Calculated properties

[PBE0@PBE] Ga3P2Sb (I-4m2), on the lattice of Ga3P2As: theoretical band gap = 1.98 eV [experimental value: Ga3P2Sb (alloy, F-43m): band gap 1.65 eV (film)]